Crystal & Space group & Case & Theory & Result & observed \\
\hline
Li3 Mg2 Sb1 Te2 & P3m1 & - & r²SCAN & total magnetic moment per atom 0.0 μ_B/atom & - \\
Re1 Se1 Te1 & P1̄ & - & r2SCAN+rVV10 & enthalpy of formation -0.2 eV per atom & - \\
(111) Ga3 Pt1 surface & Cmcm & - & learned potential, on a structure that it relaxed and DFT didn't & MLIP adsorption energy E_ads of O at the MLIP-relaxed geometry -0.27 eV & - \\
(101) Ce2 Li1 N3 surface & Immm & - & r2SCAN+rVV10 & surface energy per unit area 0.9 J/m2 & - \\
Mn2 Si2 Th1 & I4/mmm & - & r²SCAN & mean atomic volume 18 Å³/atom & volume = 16.97 Å³/atom (diffraction) \\
Al1 C1 Mn3 & Pm3̄m & - & r²SCAN & mean atomic volume 12 Å³/atom & - \\
boron-doped silicon grown at 650 °C with a dopant concentration of 10^20.02 cm⁻³ & - & - & VASP (PBEsol with hybrid band edges) & log10 hole carrier concentration (cm-3) 20.02; acceptor ionization energy 0.0274 eV; log₁₀ of the solute saturation concentration in cm⁻³ 18.58; supersaturation (μ − μ_sat) 0.544 eV & - \\
(001) B4 Ce1 Eu1 Ru6 surface & Pmmm & - & RPBE & N adsorption energy (RPBE) -1.24 eV; O adsorption energy (RPBE) -1.10 eV; RPBE adsorption energy difference E_ads(N) − E_ads(O) -0.14 eV & - \\
Np1 Rh2 Si2 & I4/mmm & - & r²SCAN & calculated density 9.97 g/cm³; E_compound − E_competing phases -105 meV per atom; crystal binding energy relative to isolated atoms 5.96 eV per atom; density of states at the Fermi level 0.59 per eV per atom & - \\
B2 Ho1 Ru3 & P6/mmm & - & r²SCAN & mean atomic volume 13 Å³/atom & volume = 13.01 Å³/atom (diffraction) \\
lithium beryllium silicate & I4̄ & neutral Si vacancy defect, Si-rich & GGA-PBEsol & defect formation enthalpy ΔH_f 13.2 eV & - \\
Br2 Cl1 F1 Hg2 & Cm & - & r2SCAN+rVV10 & electron density-of-states effective mass 0.47 mₑ; electron effective mass in the lightest direction 0.36 mₑ; maximum directional electron effective mass 0.66 mₑ; splitting between the lowest and next conduction bands at the conduction band minimum 1.59 eV; hole density-of-states effective mass 3.59 mₑ; lowest hole effective mass in any crystal direction 1.31 mₑ & - \\
cubic perovskite potassium magnesium trifluoride & - & - & an optimally tuned hybrid & computed band gap E_g 13.2 eV & - \\
F7 O8 Sc5 Sn4 & P1 & - & r2SCAN+rVV10 & total magnetic moment per atom 0.0 μ_B/atom & - \\
beta-LiRhO₂ & - & - & HSE & computed band gap E_g 3.4 eV & - \\
NdPO4 & P21/c & - & a learned potential, on slabs that it relaxed and DFT didn't & weighted surface energy ⟨γ⟩ from the Wulff construction (slabs optimised with an ML potential, not with DFT) 0.95 J/m2; area fraction of the dominant facet family in the Wulff shape (MLIP-relaxed slabs, no DFT relaxation) 44 %; Wulff shape flatness (MLIP-relaxed slabs, no DFT relaxation) 1.03; elongation of the equilibrium crystal shape from slabs relaxed with a machine-learned potential rather than DFT 1.91; Wulff shape sphericity (MLIP-relaxed slabs, no DFT relaxation) 0.88 & - \\